monoclinic titanium(IV) oxide (space group C2/m) was studied in HSE06, where its computed band gap equals 3.9 eV. In the lab, TiO2 (anatase, I41/amd) shows a band gap of 3.2 eV.
trigonal MoSiGe (space group P3$_2$12) was studied in r2SCAN+rVV10 (remark: doubtful: the gap is so narrow that the bands may be crossed or inverted), where its computed band gap equals 0.1 eV.